First-principles data

- monoclinic manganese thiophosphate in C2/m, biaxial ε_∥ = +2.4%, (001) plane: rev-vdW-DF2 largest spin moment on one atom 4.198 μB, energy relative to the unstrained cell 8.682 meV/atom, mean in-plane stress, positive in tension 2.921 GPa; vs expt.: unstrained MnPS3 (C2/m): ordered moment = 4.43 μB (for Mn, by neutron diffraction)
- monoclinic CuInW₂O₈ in P2: PBE+U (remark: doubtful) mean electron mass 2.36 m_e
- trigonal MoSi₃C₄ in P3m1, sheared by +2.25% between the [112̄0] and [11̄00] axes: PET-OMat-S (machine-learned potential) energy relative to the unstrained cell 2.146 meV/atom, shear stress 2.818 GPa
- hexagonal Fe₇Ge₄ in P6̄m2: AM05 net moment 1.2 μB/atom
- SnGe2Si3N8 in Pm, -1% uniaxial strain along [001]: PET-OMat-S (machine-learned potential) energy relative to the unstrained cell 0.870 meV/atom, uniaxial stress, positive in tension -2.228 GPa
- ordered SnS₀.₅Se₀.₅, two-dimensional crystal, lattice fixed to that of Ge₂SSe: GGA-PBEsol mean distance to the nearest neighbour 2.652 Å, height between the outermost atoms 3.301 Å, mean distance from the Sn site to its first shell of neighbours 2.778 Å
- rhombohedral TiSi₄C₅ in R3m, biaxial ε_∥ = -1.2%, (112̄0) plane: GGA-PBE volume 11 Å³/atom
- NiAs-type magnesium telluride: GW (G0W0 from PBE) calculated smallest direct gap 2.610 eV; vs expt.: MgTe (F-43m): band gap = 3.6 eV
- low cristobalite (silicon dioxide): PBE+D3(BJ) mean electronic relative permittivity 2.245; vs expt.: electronic permittivity = 2.202 (along c)
- trigonal ordered Cd₀.₅Zn₀.₅Te in P3m1, biaxial ε_∥ = +1.5%, (0001) plane: HSE calculated band gap 1.7 eV
- CuAu3 in Pm-3m: r²SCAN lowest optical phonon at the zone centre (negative if imaginary) 80.40 cm⁻¹
- Mn3Nb4O13 in Cm: PBE+U volume 15 Å³/atom
- trigonal Zr₂WMoS₈ in P3m1, +1.5% uniaxial deformation along [11̄00], cell otherwise fixed: PBE+D3(BJ) (remark: doubtful) density of states within about 0.4 eV of the Fermi level 0.159 states/eV per atom
- orthorhombic LaPb₂NbO₆ in Pmm2: GGA-PBE volume 18 Å³/atom
- rhombohedral ScBiFe₂O₆ in R3: PET-OMat-S (machine-learned potential) bulk modulus 137 GPa
- RuCo3Ge2Si2 in Cm: GGA-PBEsol shortest distance from Ge to its first shell of neighbours 2.323 Å, longest distance from Ge to its first shell of neighbours 2.929 Å
- hexagonal MnVN₂Br₂ in P6̄m2: rev-vdW-DF2 volume 17 Å³/atom
- NaSbBr₄, two-dimensional crystal: GGA-PBEsol mean electron mass 0.46 m_e
- zincblende indium(III) antimonide: PBE0 calculated band gap 0.8 eV; vs expt.: band gap = 0.16 eV
- AuBr in P42/ncm, -1.2% biaxial strain in the (001) plane: PBE+D3(BJ) lowest optical phonon at the zone centre (negative if imaginary) 21.34 cm⁻¹, mean electronic relative permittivity 6.545, long-wavelength refractive index (mean over directions) 2.558
- cubic Ca₃Al in Fm3̄m: LDA elastic constant C44 26.42 GPa, Poisson's ratio (Hill average) 0.269, longitudinal speed of sound in a polycrystal 4.877 km/s, transverse speed of sound in a polycrystal 2.740 km/s, elastic Debye temperature 293.8 K
- GaB2N2P in Amm2: r2SCAN+rVV10 volume 13 Å³/atom
- rhombohedral copper indium selenide in R3m, [112̄0] axis strained uniaxially by -1%: GGA-PBEsol volume 24 Å³/atom; vs expt.: unstrained CuInSe2 (I-42d): volume = 24.26 Å³/atom (diffraction)
- tetragonal Ba₂CuTeO₆ in I4/mmm, biaxial ε_∥ = +1%, (110) plane: GGA-PBEsol (remark: doubtful) density of states within about 0.2 eV of the Fermi level 0.173 states/eV per atom, spin polarisation near the Fermi level -47.28 %
- orthorhombic SbB₃N₄ in Pmm2, lattice fixed to that of AlB₃N₄: LDA density of states within about 0.2 eV of the Fermi level 0.311 states/eV per atom
- orthorhombic TiV₂NbO₈ in Cmmm, biaxial ε_∥ = -1.2%, (100) plane: GGA-PBEsol net moment 0.2 μB/atom
- cubic CoTi₂O₄ in Fd3̄m: r²SCAN net moment 0.1 μB/atom
- rhombohedral HfSi₅N₈ in R3̄m, lattice fixed to that of GeSi₅N₈: GLLB-SC calculated smallest direct gap 3.707 eV
- CdPtCl6 in R-3m: PBE+D3(BJ) energy of formation -0.7 eV/atom
- tetragonal BaSrHf₂O₆ in P4/mmm, [001] axis strained uniaxially by +1%: SevenNet-l3i5 (machine-learned potential) energy relative to the unstrained cell 1.270 meV/atom, uniaxial stress, positive in tension 2.760 GPa
- C14 ZrOs₂, biaxial ε_∥ = +1.2%, (0001) plane: r²SCAN strain normal to the (0001) plane -1.183 %
- trigonal Pb₂ZnSTe₂ in P3m1: PET-OMat-S (machine-learned potential) (remark: without LO-TO splitting) top optical phonon 217 cm-1